Task: estimate the DFT-r2SCAN result for PdNi$_{2}$B (space group Cmcm, No. 63).
Answer: electronic density of states near the Fermi level (within about 0.4 eV) 0.686 states/eV per atom

Task: estimate the DFT-HSE06 result for neutral Ge$_{C}$ in Ge$_{5}$Si$_{2}$C (space group Pm, No. 6) (32 atoms per supercell).
Answer: electronic density of states near the Fermi level (within about 0.4 eV) 0.029 states/eV per atom

Task: estimate the BEEF-vdW result for neutral V$_{As}$ (site 1 of 2) in Sc$_{4}$As$_{2}$SeS (space group P2/m, No. 10) (32 atoms per supercell).
Answer: electronic density of states near the Fermi level (within about 0.4 eV) 0.481 states/eV per atom

Task: estimate the DFT-r2SCAN result for Ta substituting for Hf in Be17Hf2 (space group R-3m) (1 in 4).
Answer: electronic density of states near the Fermi level (within about 0.4 eV) 0.149 states/eV per atom

Task: estimate the vdW-DF3-opt2 result for Fe substituting for Cu in Nb4Cu3 (space group Cmmm) (1 in 12).
Answer: electronic density of states near the Fermi level (within about 0.4 eV) 0.937 states/eV per atom

Task: estimate the GAM result for V$_{3}$Cr$_{2}$Al$_{2}$ (space group R-3m, No. 166) (remark: doubtful).
Answer: electronic density of states near the Fermi level (within about 0.4 eV) 0.814 states/eV per atom, spin polarization around the Fermi energy 9.60 % and largest atomic spin magnetic moment 1.910 μB

Task: estimate the DFT-HSE06 result for Sn substituting for Ga in LaIr2Ga2 (space group I4/mmm) (1 in 10).
Answer: electronic density of states near the Fermi level (within about 0.4 eV) 0.362 states/eV per atom

Task: estimate the DFT-PBEsol result for Zr$_{2}$Fe$_{3}$Ge (space group P6$_{3}$/mmc, No. 194).
Answer: electronic density of states near the Fermi level (within about 0.4 eV) 0.675 states/eV per atom, spin polarization around the Fermi energy -10.73 % and largest atomic spin magnetic moment 1.614 μB

Q: What does DFT-r2SCAN give for Ba$_{2}$Mn$_{2}$AlIn$_{5}$ (space group I4/mmm, No. 139) (remark: not the ground state)?
A: The electronic density of states near the Fermi level (within about 0.4 eV) is 0.466 states/eV per atom, the spin polarization around the Fermi energy is 19.51 %, the arithmetic mean of the Voigt and Reuss shear moduli is 28.02 GPa, the polycrystalline Young's modulus (Hill) is 69.96 GPa, the largest atomic spin magnetic moment is 2.567 μB and the enthalpy of mixing ΔH$_{mix}$ from the Pm-3m end members BaMnAl$_{3}$ and BaMnIn$_{3}$ is 14.15 meV/atom.

Task: estimate the vdW-DF3-opt1 result for neutral Vac$_{V}$ in V$_{2}$Pd (space group Fd-3m, No. 227) (24 atoms per supercell) (remark: doubtful: the average over energy may be far from the value at the Fermi level itself, and can even change the other way).
Answer: electronic density of states near the Fermi level (within about 0.4 eV) 1.027 states/eV per atom

Q: What does DFT-r2SCAN give for Au$_{Ni}$ (16-fold site) in NbNi$_{5}$ (space group F-43m, No. 216) (5% Au-doped)?
A: The electronic density of states near the Fermi level (within about 0.4 eV) is 0.792 states/eV per atom.

Q: What does HSEsol give for neutral Rh$_{Si}$ in Mg$_{3}$RhAl$_{3}$Si$_{2}$ (space group P31m, No. 157) (54 atoms per supercell) (remark: doubtful)?
A: The electronic density of states near the Fermi level (within about 0.4 eV) is 0.265 states/eV per atom.

As measured, CuFeSb (P4/nmm) has an ordered moment of 1.5 μB (for Fe, neutron powder diffraction).
Task: estimate the DFT-HSE06 result for CuFeSb (space group R-3m).
Answer: electronic density of states near the Fermi level (within about 0.4 eV) 0.357 states/eV per atom, spin polarization around the Fermi energy -22.57 % and largest atomic spin magnetic moment 2.948 μB

Q: What does DFT (LDA) give for N$_{C}$ (next to 3 Hf and 3 Ta) in Hf$_{5}$TaC$_{2}$ (space group P3m1, No. 156) (25% N-doped)?
A: The electronic density of states near the Fermi level (within about 0.4 eV) is 0.813 states/eV per atom.

Q: What does vdW-DF-cx give for Pd$_{13}$In$_{3}$ (space group Amm2, No. 38)?
A: The electronic density of states near the Fermi level (within about 0.4 eV) is 0.866 states/eV per atom.

Q: What does DFT-r2SCAN give for neutral Ag$_{i}$ in Ag$_{2}$CuAl$_{9}$ (space group P-3, No. 147) (36 atoms per supercell)?
A: The electronic density of states near the Fermi level (within about 0.4 eV) is 0.327 states/eV per atom.

Q: What does DFT-PBEsol give for neutral P$_{i}$ in Y$_{2}$ZrP$_{3}$ (space group I4/mmm, No. 139) (30 atoms per supercell)?
A: The electronic density of states near the Fermi level (within about 0.4 eV) is 0.264 states/eV per atom.

Q: What does DFT-PBEsol give for MgAg2In (space group Fm-3m)?
A: The electronic density of states near the Fermi level (within about 0.4 eV) is 0.238 states/eV per atom.

Task: estimate the DFT (LDA) result for neutral V$_{La}$ (site 1 of 5) in MgLa$_{14}$Bi (space group P4/mmm, No. 123) (32 atoms per supercell).
Answer: electronic density of states near the Fermi level (within about 0.4 eV) 1.372 states/eV per atom

Q: What does GFN1-xTB (tight binding) give for Fe substituting for Mo (next to 2 S and 4 Se) in a sheet of NbMo3S4Se4 (16.7% Fe) (remark: doubtful: the average over energy may be far from the value at the Fermi level itself, and can even change the other way)?
A: The electronic density of states near the Fermi level (within about 0.4 eV) is 0.430 states/eV per atom.

Q: What does BEEF-vdW give for Sn$_{In}$ in Mg$_{7}$In (space group Fm-3m, No. 225) (site fraction 1/8)?
A: The electronic density of states near the Fermi level (within about 0.4 eV) is 0.425 states/eV per atom.

Task: estimate the DFT-r2SCAN result for neutral V$_{Ru}$ in La$_{5}$Ru$_{2}$Zn (space group Fmmm, No. 69) (32 atoms per supercell).
Answer: electronic density of states near the Fermi level (within about 0.4 eV) 0.994 states/eV per atom

Task: estimate the SCAN result for neutral B$_{i}$ in IrIn$_{5}$ (space group I4/mcm, No. 140) (24 atoms per supercell).
Answer: electronic density of states near the Fermi level (within about 0.4 eV) 0.254 states/eV per atom

Task: estimate the DFT-r2SCAN result for Zn$_{In}$ in PdAu$_{2}$In (space group I-4m2, No. 119) (site fraction 1/8).
Answer: electronic density of states near the Fermi level (within about 0.4 eV) 0.323 states/eV per atom